Compound; Space group; Case; Functional; Result; lab value
ilmenite-type ZnSnO3; R-3; +2% biaxial strain in the (0001) plane; PET-OMat-S (machine-learned potential); lowest optical-branch frequency at the BZ center (negative for an imaginary mode) 96.78 cm^-1; -
MnFePtNi; P4mm, no. 99; (110)-plane biaxial strain: -0.8%; DFT-PBEsol; strain perpendicular to the (110) plane 0.876 %; -
mercury telluride (HgTe); P3221, no. 154; under 0.5 GPa pressure; rev-vdW-DF2; lowest optical-branch frequency at the BZ center (negative for an imaginary mode) 22.78 cm^-1; -
Li2ZrMoO4; P-6m2, no. 187; (0001)-plane biaxial strain: -3%; DFT-PBEsol; volume 9.4 Å3/atom; -
NbSnS4; P2/m, no. 10; under 1 GPa pressure; PBE+D3(BJ); "unit cell dimension a 5.494 Å; unit cell dimension b 3.490 Å; lattice constant c 6.420 Å; ρ_calc 4.586 g/cc; average distance from each atom to its closest neighbor 2.486 Å; mean bond length between the Sn site and its 6 nearest neighbours 2.593 Å"; -
hafnium oxide (HfO2); P42/nmc, no. 137; (001)-plane biaxial strain: -3%; DFT-PBE; volume 10.7 Å3/atom; unstrained HfO2 (P21/c): volume = 11.53 Å³/atom (diffraction)
Ca3NP; Pm-3m, no. 221; -; DFT-PBE; lowest optical-branch frequency at the BZ center (negative for an imaginary mode) 91.31 cm^-1; -
SnPtSe4; -; sheet; DFT-PBE; VBM depth below vacuum 5.42 eV; -